DFT (PBEsol) gives AgNaTe (P4/nmm) a proportion of the positive thermal expansion contribution cancelled by negative-Grüneisen phonons at 300 K in PBEsol of 0.0 %.
r2SCAN+rVV10 gives barium hydride iodide (P4/nmm) an electron DOS mass of 0.50 m0, a minimum directional electron effective mass of 0.40 m0, an effective electron mass m_n* in the direction of largest mass of 0.84 m0, an energy separation to the next conduction band at the CBM of 1.37 eV, a m*_DOS,h of 0.80 m0 and a minimum eigenvalue of the hole effective-mass tensor of 0.55 m0.
r2SCAN meta-GGA gives LiBeScN2 (P3m1) an electron DOS mass of 5.00 m0, a minimum directional electron effective mass of 0.58 m0, an effective electron mass m_n* in the direction of largest mass of 37.95 m0, an energy separation to the next conduction band at the CBM of 3.10 eV, a m*_DOS,h of 1.29 m0 and a minimum eigenvalue of the hole effective-mass tensor of 0.54 m0.
r2SCAN+rVV10 predicts that Bi3Na2K (P4/mmm) has a crystallographic density D_x of 6.70 g/cm^3, an energy above the convex hull of competing phases of 18 meV atom⁻¹, an E_coh per atom of 2.20 eV atom⁻¹ and a DOS at E_F of 0.32 per eV per atom.
r2SCAN+rVV10 gives orthorhombic mercury oxide a crystallographic density D_x of 11.23 g/cm^3, an energy above the convex hull of competing phases of -414 meV atom⁻¹ and an E_coh per atom of 2.24 eV atom⁻¹. Experimentally, it has a density of 11.3 g/cm³ and a cohesive energy of 400 kJ/mol (heats of formation).
r2SCANh gives TiNd2O2Se3 (C2221) a formation enthalpy of -2.65 eV atom⁻¹.
r2SCAN+rVV10 predicts that YLuSb2 (P4/mmm) has a crystallographic density D_x of 7.36 g/cm^3, an energy above the convex hull of competing phases of 7 meV atom⁻¹, an E_coh per atom of 4.94 eV atom⁻¹ and a DOS at E_F of 0.11 per eV per atom.
r2SCAN+D4 gives Mo2TeS3 (P3m1) a total magnetic moment per atom of 0.00 μ_B/atom.
r2SCAN meta-GGA predicts that 2H-carborundum has a crystallographic density D_x of 3.22 g/cm^3 and an E_coh per atom of 6.44 eV atom⁻¹. As measured, it has a density of 3.2 g/cm³ (2H wurtzite, single crystal, X-ray density, X-ray diffraction). As measured, SiC (zinc blende, F-43m) has a cohesive energy of 1185 kJ/mol.
r2SCAN, of the electrons alone, at long wavelengths predicts that anhydrite-type sodium perchlorate has a refractive index n of 1.473 and a birefringence magnitude of 0.015. Measurements on NaClO4 (Cmcm) find a refractive index of 1.4617 (orthorhombic, at 589 nm) and a size of the birefringence of 0.012.
r2SCAN+rVV10 predicts that NiTiK2As2 (P-4m2) has a formation enthalpy of -0.67 eV atom⁻¹.
r2SCAN, for the best-conducting or the mean polarisation gives SrPd2Al2 (P4/nmm) a lowest plasmon resonance energy (max-conductivity or avg. polarization) of 11.84 eV.
r2SCAN meta-GGA predicts that NaCl (P63/mmc) has a volume per atom of 26.9 Å3/atom. Experiment gives NaCl (Fm-3m) a volume of 22.19 Å³/atom (diffraction).
r2SCAN+rVV10 predicts that CuLaTe2 (P3m1) has a computed band gap of 1.01 eV.
r2SCAN meta-GGA gives MoNb2MgH4 (P4/mmm) a formation enthalpy of -0.19 eV atom⁻¹.
r2SCAN, of the electrons alone, at long wavelengths gives mercury diiodate (P21/c) a birefringence magnitude of 0.159 and a refractive index n of 2.198.